Simulation summary

Formula & Symmetry & System & experimental value & Theory & Remark & Result \\
\hline
LiCd & P-6m2 & - & - & DFT-PBE & - & lattice parameter a 3.099 Å; c-axis lattice parameter 4.794 Å; theoretical density 4.971 g/cm^3; mean nearest-neighbour distance 2.991 Å \\
Gd2O2Te & I4/mmm & - & - & DFT-HSE06 & - & net magnetization 2.80 μB/atom \\
CrCoNi2B4 & Pm & - & - & DFT-PBEsol & - & cell volume per atom 7.9 A^3/atom \\
TaNbC2 & P-6m2 & - & - & DFT-r2SCAN & - & cell volume per atom 13.2 A^3/atom \\
OsPAs & Pmn2_1 & at p = 8 GPa & - & DFT-PBE & doubtful & ⟨ε∞⟩ 18.72; n∞ (orientational average) 4.327 \\
Ta3CN2 & Imm2 & - & - & DFT-PBEsol & - & electronic DOS in a window of about ±0.4 eV centered on the Fermi energy 0.232 states/eV per atom \\
LiZn & I4_1/amd & - & LiZn (Fd-3m): volume = 15.14 Å³/atom (diffraction) & MACE-MPA-0 (machine-learned potential) & - & cell volume per atom 14.7 A^3/atom \\
SnGeSi4N8 & Pm & - & - & GFN1-xTB (tight binding) & - & electron effective mass m* 1.51 m_0 \\
PbGe & F-43m & - & - & CHGNet 0.3.0 (machine-learned potential) & without LO-TO splitting & highest Γ-point phonon frequency 162 cm-1 \\
InCu7O4 & C2/m & -1% strain applied along the [001] axis & - & DFT-PBE & - & lattice parameter a 6.447 Å; length of lattice vector b 6.079 Å; c-axis lattice parameter 9.126 Å; theoretical density 5.864 g/cm^3; mean nearest-neighbour distance 1.908 Å; min. In–1NN distance 2.532 Å \\
WCrO6 & P4/mmm & at p = 12 GPa & - & DFT-PBEsol & - & calculated energy band gap 0.00 eV \\
MoSSe & P63mc & +1.5% biaxial strain in the (0001) plane & - & PBE+D3(BJ) & - & (0001) out-of-plane strain -0.544 % \\